{"formula": "Ca3CdCr8O16", "sg": "Pmm2", "xc": "r2SCAN+U", "atomic volume [A^3/atom]": 11.7}
{"formula": "LuCuSi", "sg": "P63/mmc", "xc": "r²SCAN", "atomic volume [A^3/atom]": 17.4, "measured": "volume 17.33 Å³/atom (diffraction)"}